Calculated properties

Cd2AsBr [P3m1, #156], (11-20) face, 9.0 Å thick by PBE+D3 => computed minimum direct band gap 0.852 eV
ordered Ga0.5In0.5As0.5Sb0.5 [R3m, #160], (11-20) face, 6.5 Å thick by DFT (PBEsol) => ionization potential 4.78 eV
ordered Hg0.5Zn0.5Se0.5Te0.5 [P3m1, #156] by PBE+D3(BJ) => single-crystal elastic constant C44 11.56 GPa, Hill-averaged Poisson ratio 0.381, isotropic aggregate VP 3.247 km/s, polycrystalline transverse sound velocity 1.423 km/s, Debye temperature from elastic constants 155.2 K
Mo2WSn6 [C222] by PET-OMAD-S (machine-learned potential) => compression modulus 138 GPa
HfSnO4 [Cmmm, #65], (100) face, 13.6 Å thick by DFT (PBEsol) => surface energy σ 1.06 J/m2
zincblende copper(I) chloride [F-43m, #216], (110) face, 7.5 Å thick by hybrid DFT (HSE06) => electron affinity χ 3.18 eV
M'-lutetium tantalate by DFT (PBEsol) => atomic volume 11.5 Å³ per atom [experiment: volume = 11.92 Å³/atom (diffraction)]
Cu3Se2 [Cm] by DFT (PBEsol) => a-axis lattice constant 8.823 Å, b 8.821 Å, c-axis lattice parameter 4.335 Å